Calculated properties

Task: estimate the rev-vdW-DF2 result for CaSnO2 (P4mm).
Answer: calculated band gap 1.49 eV

Task: estimate the GW (G₀W₀@PBE) result for HfSSe (C2/m) (+2.25% shear strain between [010] and [001]).
Answer: calculated band gap 1.08 eV

Q: What does WC give for CdZnSe2 (P63mc)?
A: The calculated band gap is 0.59 eV.
Measurements on CdZnSe2 (alloy, F-43m) find a band gap of 2.1 eV (experimental value quoted from Adachi's 2009 compilation).

Task: estimate the HSE06 result for CaPbZr2O6 (P4/mmm).
Answer: calculated band gap 4.03 eV

Task: estimate the LAK result for TaNb2N3 (P-6m2) (ε_biax = +2.25% in the (0001) plane, all other strains zero).
Answer: calculated band gap 0.00 eV

Task: estimate the PBE result for Ru4GeSi3 (R3).
Answer: calculated band gap 0.20 eV

Q: What does PBE give for Cs2Te (P63/mmc)?
A: The calculated band gap is 1.86 eV.
Experimentally, Cs2Te (Pnma) has a band gap of 3.3 eV.

Q: What does HSE06@PBE give for a nanosheet of Hf2ZrS6 (biaxially strained in plane by +2%)?
A: The calculated band gap is 2.36 eV.

Q: What does LDA give for CdPbO2 (P4mm)?
A: The calculated band gap is 1.38 eV.

Task: estimate the PBE0@PBE result for Ge2SSe (Pmn21) ((010) in-plane biaxial strain of +0.8%).
Answer: calculated band gap 2.22 eV
Experimentally, unstrained Ge2SSe (alloy, Pnma) has a band gap of 1.28 eV (optical absorption).

Q: What does PBE give for Na5Sb5P6H2 (Cm)?
A: The calculated band gap is 0.43 eV.

Task: estimate the HSE06@PBE result for Ga3AlAs3Sb (Cm) (ε = +1.6% along [001], all other strain components zero).
Answer: calculated band gap 0.89 eV

Q: What does AM05 give for VWN2 (Imm2)?
A: The calculated band gap is 0.00 eV.

Task: estimate the PBEsol result for Na3Sb (Pmm2) (on the lattice of Ag3Sb).
Answer: calculated band gap 0.00 eV
As measured, Na3Sb (hexagonal, Na3As type, P63/mmc) has a band gap of 1.1 eV (n-type).

Task: estimate the PBEsol result for Nb3WO8 (Cmmm) (+1.5% biaxial strain in the (100) plane, other dimensions held).
Answer: calculated band gap 0.00 eV

Q: What does AM05 give for Hf3Zr2CN4 (R3m)?
A: The calculated band gap is 0.00 eV.

Q: What does B3PW91 give for 2H-WSe2?
A: The calculated band gap is 1.93 eV.
When it is measured, the band gap is 1.2 eV (2H).

Q: What does PBE0@PBE give for TaNbO5 (Pmc21)?
A: The calculated band gap is 5.34 eV.

Task: estimate the PBEsol result for La4AgAuCu2Se8 (P2).
Answer: calculated band gap 0.95 eV

Task: estimate the PBE result for Ga3AlAs4 (Pmm2) (ε_biax = +2% in the (100) plane, all other strains zero).
Answer: calculated band gap 0.16 eV
When Ga0.75Al0.25As (alloy, F-43m) is measured, the band gap is 1.81 eV (film, 300 K, direct, reflectivity).

Q: What does PBEsol give for orthorhombic perovskite BaZrS3 ((100) in-plane biaxial strain of +1%)?
A: The calculated band gap is 0.64 eV.
In the lab, unstrained BaZrS3 (perovskite, Pnma) shows a band gap of 1.73 eV (direct, UV-Vis and photoluminescence).

Q: What does HSE06 give for a nanosheet of SbVTe4?
A: The calculated band gap is 0.00 eV.

Task: estimate the PBE result for Co5Ag6Cu (P3m1) (ε_biax = -3.6% in the (10-10) plane, all other strains zero).
Answer: calculated band gap 0.00 eV

Task: estimate the GW (G₀W₀@PBE) result for In2GaAlO6 (P-6m2) (under 3 GPa).
Answer: calculated band gap 3.24 eV

Task: estimate the LDA result for Ag2CuIn (P4/mmm).
Answer: calculated band gap 0.00 eV

Task: estimate the PBEsol result for WMoO6 (P4mm) (remark: doubtful: the gap is so narrow that the bands may be crossed or inverted).
Answer: calculated band gap 0.13 eV

Q: What does WC give for CaMg2Bi2 (P-3m1) ((0001) in-plane biaxial strain of +1%)?
A: The calculated band gap is 0.37 eV.

Q: What does PBEsol give for TaNbN2 (P-6m2) (+5.4% shear, axes [1-100] and [0001])?
A: The calculated band gap is 0.00 eV.

Task: estimate the HSE06 result for GeSnO4 (P63).
Answer: calculated band gap 4.27 eV

Q: What does HSE06@PBE give for SnGeO2 (P4/nmm) ((001) in-plane biaxial strain of +1.5%)?
A: The calculated band gap is 1.73 eV.

Q: What does PBE+D3 give for Ga4Al3As6Bi (I-4m2) (remark: doubtful: the gap is so narrow that the bands may be crossed or inverted)?
A: The calculated band gap is 0.13 eV.

Task: estimate the PBEsol+D3(BJ) result for beta-MgCl2 (P-3m1) (+1% biaxial strain in the (0001) plane).
Answer: calculated band gap 5.42 eV
In experiments on unstrained MgCl2 (R-3m), the band gap is 9.2 eV.